With r2SCAN-L, we obtain for In5P2As3 [I-4m2, no. 119] a mean atomic volume of 27.5 Å³/atom. Measurements on ScCuO2 (3-layer polytype, R-3m) at ambient pressure find an optical gap of 3.88 eV (powder, UV-vis absorption spectra). With mBJ, we obtain for 2H-ScCuO2 (P = 7.5 GPa) a computed smallest direct gap of 2.469 eV. With r2SCAN, we obtain for RbAsS2 [Cc, no. 9] (biaxially strained by +2% in the (010) plane, cell otherwise fixed) a lowest optical phonon frequency at Γ (imaginary shown as negative) of 30.60 cm^-1, an average ε_∞ of 3.848 and a mean long-wavelength refractive index of 1.962. Calculations on YFI2 [P63/mmc, no. 194] with rVV10 yield a m_e* of 0.78 m_e.